Compound & Symmetry & Case & Method & Remark & Result & lab value \\
\hline
HfNb3O8 & Pmmm & -0.8% biaxial strain in the (001) plane & PBE & - & DOS within ~0.4 eV of E$_F$ 0.453 states/eV per atom; ΔE vs. the undeformed cell 2.194 meV/atom; mean in-plane stress σ$_∥$ (positive = tensile) -4.384 GPa & - \\
BN (boron nitride) & P$\bar{6}$m2, #187 & initialized in the WC-type phase & rev-vdW-DF2 & - & cell volume per atom 5.9 Å^3/atom & BN (F-43m): volume = 5.91 Å³/atom (diffraction) \\
CsY2CAs & P4mm & - & PET-MAD-S 1.6 (machine-learned potential) & without LO-TO splitting & ω$_{max}$(Γ) 357 cm⁻¹ & - \\
Nb$_3$AsP$_2$ & Cm, #8 & Cm ordering, 25% unlike pairs & PBE+D2 & doubtful: it includes the strain energy of another functional's geometry & energy relative to the Cm ordering with 42% unlike pairs -3.511 meV/atom & - \\